rhombohedral trinickel carbide, +2% uniaxial deformation along [112̄0] by MACE-MPA-0 (machine-learned potential) -> volume 9.8 Å³/atom
PbSi₃O₈ [P2/m, #10] by r2SCAN -> volume 9.2 Å³/atom
Ta-Au compound Ta₃Au [P4/mmm, #123] by PBEsol -> volume 17.4 Å³/atom [expt.: Ta3Au (Pm-3n): volume 17.78 Å³/atom (diffraction)]
PbSi₇C₈ [F4̄3m, #216] by PBEsol -> volume 11.2 Å³/atom
Zn4SiGeO8 [F-43m] by rigid-ion Morse (force field) -> volume 9.7 Å³/atom
ordered Mg₀.₆Zn₀.₄S₀.₆Se₀.₄ [R3m, #160], at 3 gigapascals by PBEsol -> volume 21.5 Å³/atom
SbInF₆ [R3̄, #148] by HSE06 (remark: doubtful: it relaxed to a cell whose proportions differ from the given one's by over 8%) -> volume 19.2 Å³/atom
Cs2PtC2 [P-3m1] by rMS-RPBEl -> volume 31.4 Å³/atom [expt.: volume 28.71 Å³/atom (diffraction)]